[r²SCAN] PtAgMg2 (space group Fm-3m, No. 225), at 8 GPa: average volume per atom = 15.5 Å3/atom
[PBE+U] TaSbO5 (space group C2/m, No. 12) (remark: doubtful): hole eff. mass (directional harmonic avg.) = 2.248 m₀
[vdW-DF-C09] cubic Heusler GaMn3, constrained to the Ru3Ga lattice: net spin moment = 1.56 μB per atom; vs lab value: GaMn3 (cubic D0_3, Fm-3m): saturation moment per atom = 0.133 μB (film, 300 K, on V-buffered MgO, possible atomic disorder)
[PBE+D3(BJ)] BiLiSCl2 (space group Cmcm, No. 63) (remark: without LO-TO splitting): highest-frequency Γ mode without LO–TO splitting = 473 cm^-1
[PBE] MnMg2In (space group Fm-3m): net spin moment = 0.96 μB per atom
[revTPSS] SnMg4GeSi2N8 (space group P1, No. 1): conduction-band effective mass = 0.27 m₀
[rVV10] InYP2 (space group P4/mmm, No. 123) (remark: without LO-TO splitting): highest-frequency Γ mode without LO–TO splitting = 258 cm^-1
[TPSS] HgMg3S2Se2 (space group P3m1), -3% biaxial strain in the (11-20) plane: average volume per atom = 25.2 Å3/atom
[PBEsol] SbScS3 (space group R3c, No. 161), at 0.5 GPa: calculated band-gap energy = 1.34 eV
[PBE] ScGe2SbS5, 2D sheet, in-plane strain: -2%, biaxial (remark: doubtful): conduction band minimum below the vacuum level = 5.53 eV
[PBE] ZnBi2O6 (space group Pmn21): largest Bi–ligand distance in the first coordination shell = 2.218 Å
[PBE] PtRb2S2 (space group Immm, No. 71), -3.6% axial strain in the [100] direction: lattice constant a = 3.553 Å, b-axis lattice constant = 7.485 Å, lattice parameter c = 10.07 Å, volumetric mass density = 5.336 g/cm3, nearest-neighbor distance averaged over all atoms = 2.789 Å, shortest Rb–neighbor distance in the first coordination shell = 3.422 Å; vs lab value: PtRb2S2 (Immm): a = 3.64, b = 7.33, c = 9.87 Å (diffraction, on the paper's own axes)
[MACE-MPA-0 (machine-learned potential)] BiTiO3 (space group R3m): lowest ω_opt(Γ) (< 0 if imaginary) = 98.06 cm^-1
[PBE] CuSb2Au (space group Cmmm, No. 65): DOS near EF (about ±0.2 eV) = 0.410 states/eV per atom
[PBEsol] GaIn5NAs5 (space group Cm, No. 8), under uniaxial strain of +1.5% in the [001] direction, other dimensions fixed: nearest-neighbor distance averaged over all atoms = 2.431 Å, shortest N–neighbor distance in the first coordination shell = 1.991 Å, largest N–ligand distance in the first coordination shell = 1.991 Å
[r²SCAN] Ti3Hf2N5 (space group C2/m, No. 12), -1% equibiaxial strain in (001): DOS near EF (about ±0.2 eV) = 0.395 states/eV per atom, total energy per atom referenced to zero strain = 3.955 meV/atom, average in-plane stress (tensile positive) = -5.852 GPa
[PBEsol] Ti4C3N (space group R-3m, No. 166), -1.2% equibiaxial strain in (0001): strain along the (0001) plane normal = 0.634 %
[PET-OMAD-S (machine-learned potential)] Pb3Cd5Te8 (space group Cm, No. 8): lowest ω_opt(Γ) (< 0 if imaginary) = 12.80 cm^-1
[PBEsol] Hf3Si3P8 (space group C2, No. 5): average volume per atom = 19.3 Å3/atom
[PBE0@PBE] Sn3HfSe6S2, 2D sheet, in-plane strain: +1.5%, biaxial: ionisation energy = 7.07 eV
[GW (G₀W₀@PBE)] rutile tin(IV) oxide: calculated Eg^dir = 1.908 eV; vs lab value: band gap = 3.5 eV (rutile)
[r²SCAN] Al4CuRh (space group P4/mmm, No. 123), at 10 GPa: DOS near EF (about ±0.2 eV) = 0.396 states/eV per atom
[PBE+D3] Cu2SnS3 (space group Cc), +1.6% biaxial strain in the (100) plane: total energy per atom referenced to zero strain = 4.429 meV/atom, average in-plane stress (tensile positive) = 2.150 GPa
[r²SCAN] Al2Li3 (space group R-3m, No. 166) (remark: doubtful): lattice parameter c = 14.12 Å, largest Al–ligand distance in the first coordination shell = 3.207 Å; vs lab value: a = 4.508, c = 14.259 Å